Calculated properties

compound & symmetry & case & theory & result & experimental value \\
\hline
NbO$_3$Sc & Pca2$_1$ & - & DFT-r2SCAN & calculated energy gap 1.66 eV & - \\
AlMoNd$_2$O$_6$ & P2$_1$/c & (0 1 0) surface plane & DFT-r2SCAN & surface energy per unit area 1.56 J/m2 & - \\
PmSn$_3$U & Pmma & - & DFT-r2SCAN & ΔE$_f$ -0.54 eV atom⁻¹ & - \\
Au$_3$La & Pmmn & - & the learned potential PET-MAD, at its own relaxed structure and not DFT's & volume after relaxation with a machine learning potential 22.60 Å³/atom; formation energy from a machine learning potential at its own optimized geometries -0.699 eV atom⁻¹; machine-learned force field energy above the hull of competing phases at MLFF-optimised geometries 31 meV/atom & - \\
CuZrNbO5 & P21/c & no spin & r²SCAN+rVV10 & ΔE$_f$ -2.76 eV atom⁻¹ & - \\
Mn$_{23}$W$_6$ & Fm$\bar{3}$m & non-spin-polarized & DFT-r2SCAN & calculated density 11.63 g/cc; E$_{coh}$ 3.78 eV atom⁻¹; density of states at the Fermi level 1.434 per eV per atom & - \\
RbPO$_3$ (rubidium metaphosphate) & R3m & non-spin-polarized & DFT-r2SCAN & ΔE$_f$ -2.17 eV atom⁻¹ & RbPO3 (P21/c): formation enthalpy -1237 kJ/mol, or -2.565 eV/atom (298.15 K, National Bureau of Standards evaluation of decomposition pressures) \\
ZrOS & P213 & (110) surface & r²SCAN+rVV10 & surface energy per unit area 1.16 J/m2 & - \\